Calculated properties

According to PET-MAD-S 1.6 (machine-learned potential), Mg5 O6 Zn1 (P4/mmm, #123) (external pressure of 1.5 GPa) has an average κL at 300 K of 21.69 W/(m K), a κ_lat ⊥ c at 300 K of 24.19 W/(m K), a lattice thermal conductivity in the c direction at 300 K of 16.69 W/(m K) and a lattice thermal conductivity (κxx + κyy + κzz)/3 at 300 K with one isotope per element of 23.05 W/(m K). At the DFT-r2SCAN level, Cd2 S3 Se1 Zn2 (C2, #5) shows a mass per unit volume of 4.779 g/cm³, a nearest-neighbor distance averaged over all atoms of 2.405 Å, a unit-cell edge length a of 12.58 Å, a unit-cell parameter b of 5.724 Å, a c of 5.730 Å and an angle β between the conventional lattice vectors a and c of 116.6 degrees. According to DFT-r2SCAN, rocksalt scandium monoselenide (Fm3̄m, #225) has a V/N of 20 Å^3/atom. In experiments on it, the volume is 20.09 Å³/atom (diffraction). According to DFT-PBEsol, Ca1 F6 Hg1 Mg1 (Imm2, #44) has a V/N of 13 Å^3/atom.